Within PET-OMat-S (machine-learned potential), monoclinic Sc3In2Te6 (space group No. 12) is found to have a volume of 32.1 Å³/atom.
Within DFT (PBEsol), Cs3NaS2 (space group P-4m2) is found to have a volume of 38.9 Å³/atom.
monoclinic Ti8Si2C3N (space group No. 8) was studied in DFT-LDA, where its volume equals 12.0 Å³/atom.
Within MACE-MPA-0 (machine-learned potential), tetragonal YbBi2O4I (space group No. 123) is found to have a volume of 19.6 Å³/atom. Measurements on it find a volume of 17.92 Å³/atom (diffraction).
Within DFT (PBEsol), tetragonal LaRhSb2 (space group No. 129) is found to have a volume of 24.2 Å³/atom.
Sc2Co3Ga (space group P63/mmc) was studied in DFT (PBEsol) (remark: doubtful: it relaxed to a cell whose proportions differ from the given one's by over 8%), where its volume equals 13.6 Å³/atom.
Within DFT (PBEsol), monoclinic Ga4N3P (space group No. 6) is found to have a volume of 13.3 Å³/atom.
L10 AuCu was studied in PET-OMat-S (machine-learned potential), where its volume equals 14.9 Å³/atom. When it is measured, the volume is 14.39 Å³/atom (diffraction).
Within SevenNet-l3i5 (machine-learned potential), orthorhombic LaAu (space group No. 62) is found to have a volume of 28.1 Å³/atom.
Within SevenNet-l3i5 (machine-learned potential), hexagonal tantalum arsenide (space group No. 194) is found to have a volume of 17.6 Å³/atom.
Within r2SCAN meta-GGA, cubic TiV2Ir (space group No. 216) is found to have a volume of 13.9 Å³/atom.
monoclinic ZnCd7S8 (space group No. 8) was studied in MACE-MPA-0 (machine-learned potential), where its volume equals 25.5 Å³/atom.